LDA predicts that NiPdLaP2 (space group I-4m2, no. 119) has a formation enthalpy of -1.05 eV per atom.
PBEsol gives SmKSe2 (space group R-3m, no. 166) (at 0.5 GPa) (remark: without LO-TO splitting) a top zone-centre optical mode of 162 cm-1.
PBEsol predicts that HfHgLaAs3 (space group P21/m, no. 11) (remark: without LO-TO splitting) has a top zone-centre optical mode of 218 cm-1.
rVV10 predicts that As2OS2 (space group P4/nmm, no. 129) (remark: without LO-TO splitting) has a top zone-centre optical mode of 477 cm-1.
PBEsol gives Gd2BaO3 (space group P-3m1, no. 164) (remark: not the ground state) a compression modulus of 116 GPa.
optB86b-vdW predicts that Cs2TeBr4I2 (space group C2/m) (remark: doubtful: it includes the strain energy of another functional's geometry) has a formation enthalpy of -1.33 eV per atom.
PBEsol predicts that GaIn2Te2Se (space group P-3m1, no. 164) (-1.5% biaxial strain in the (11-20) plane) has a resistivity ρ at 300 K of 23.1 micro-ohm cm.
HISS gives Nb (space group Fddd, no. 70) (at 9 GPa) a density of states within about 0.2 eV of the Fermi energy of 0.826 states/eV per atom and a Fermi-surface average of vF of 6.779 10⁵ m/s.
PET-OMat-S (machine-learned potential) gives ordered Ga0.125Al0.875N (space group Cmmm, no. 65) (+2% biaxial strain in the (001) plane) a lattice thermal conductivity (κxx + κyy + κzz)/3 at 300 K of 16.30 W/m·K and a direction-averaged lattice contribution to the thermal conductivity at 300 K with every element isotopically pure of 16.34 W/m·K.
In experiments on unstrained AgAlSe2 (chalcopyrite, I-42d), a = 5.968, c = 10.77 Å (298 K) and the density is 5.07 g/cm³ (X-ray). r²SCAN predicts that chalcopyrite AgAlSe2 (space group I-42d) (+1% uniaxial strain along [001]) has a cell length a of 5.979 Å, a c lattice constant of 11.04 Å, a density ρ of 4.928 g/cc, a mean NN distance of 2.465 Å, a shortest Ag–neighbor distance in the first coordination shell of 2.663 Å and a distance from Ag to its farthest first-shell neighbor of 2.663 Å.
r2SCAN+D3(BJ) gives SrBa5B2P2O6 (space group P-6m2, no. 187) an effective mass of electrons of 0.93 m₀.
PET-OMat-S (machine-learned potential) predicts that Al2Cs2As2S (space group C2/m, no. 12) (at 8 GPa) has a lowest zone-centre optic mode frequency (negative when imaginary) of 62.15 cm-1.
optPBE-vdW predicts that PtSn2NbTe8 (space group P2/m, no. 10) has a formation enthalpy of -0.20 eV per atom.
r²SCAN predicts that VZr2Se5S (space group Cm) has a net magnetic moment μ of 0.12 μB per atom.
r2SCAN+D3(BJ) gives VTaHf2S4Se4 (space group C2/m, no. 12) a V/N of 22.3 Å³/atom.
HISS+SOC gives Al4NP2As (space group Pmm2, no. 25) (+1% uniaxial strain along [001]) a computed minimum direct band gap of 1.796 eV.
r²SCAN gives PdFe4Hf (space group F-43m, no. 216) a net magnetic moment μ of 1.59 μB per atom.
r²SCAN gives CuYBaSe3 (space group Cmcm, no. 63) (-3% biaxial strain in the (001) plane, other dimensions held) (remark: without LO-TO splitting) a top zone-centre optical mode of 216 cm-1.
PBEsol gives Sn2CdBeAs4 (space group I-4, no. 82) a V/N of 24.7 Å³/atom.
In the lab, unstrained NbInO4 (P2/c) shows a volume of 11.96 Å³/atom (diffraction). PBEsol gives NbInO4 (space group Pnc2, no. 30) (+1.2% biaxial strain in the (001) plane) a V/N of 12.2 Å³/atom.
r²SCAN gives Y3MgO (space group Pm-3m, no. 221) an electron-phonon mass enhancement parameter λ of 0.230 and an electron mean free path (EMFP) at 300 K of 8.900 nm.
B3LYP predicts that SnMg2GeN4 (space group I-4, no. 82) has a computed band gap Eg of 3.28 eV.
PBEsol gives Ag2SiS3 (space group Cmc21, no. 36) a lowest zone-centre optic mode frequency (negative when imaginary) of 30.62 cm-1, an average high-frequency dielectric constant of 7.496 and a zero-frequency electronic refractive index (directional average) of 2.738.
LDA predicts that AuCaP (space group Amm2, no. 38) has a density of states within about 0.4 eV of the Fermi energy of 0.250 states/eV per atom.
PBEsol gives CuIr2Ag (space group P4/mmm, no. 123) a Debye temperature from elastic constants of 272.7 K.
PBEsol predicts that AuNb4C2S (space group P-6m2, no. 187) has a compression modulus of 217 GPa.
r²SCAN predicts that Sn2Cd2LaBa (space group P-3m1, no. 164) (remark: doubtful: it relaxed to a cell whose proportions differ from the given one's by over 8%) has a computed band gap Eg of 0.00 eV.
r²SCAN predicts that Al2SeSTe (space group Cc, no. 9) has a computed band gap Eg of 3.04 eV.
PET-MAD-S 1.6 (machine-learned potential) gives Sn3Ga3Au2CuZr3 (space group P-1, no. 2) (-2% biaxial strain in the (010) plane) a lowest zone-centre optic mode frequency (negative when imaginary) of 32.77 cm-1.
PBEsol predicts that Al3Ir2Rh (space group P4/mmm, no. 123) has a lowest zone-centre optic mode frequency (negative when imaginary) of 94.55 cm-1, a phonon resistivity ρph perpendicular to c at T = 300 K of 5.128 micro-ohm cm, a c-axis ρe-ph at 300 K of 4.870 micro-ohm cm, an electron-phonon mass enhancement parameter λ of 0.141 and an electron mean free path (EMFP) at 300 K of 73.87 nm.
TPSSh predicts that BiAl2Ga2Sb3 (space group C2, no. 5) (remark: doubtful: it includes the strain energy of another functional's geometry) has a formation energy referenced to the I-42d phases of GaAlBi2 and GaAlSb2 of 4.476 meV/atom.
r²SCAN gives Al3MgBa (space group I-4m2, no. 119) (-1% uniaxial strain along [100]) a density of states within about 0.2 eV of the Fermi energy of 0.336 states/eV per atom, a strain energy per atom of 0.541 meV/atom and a σ (uniaxial, tension positive) of -0.742 GPa.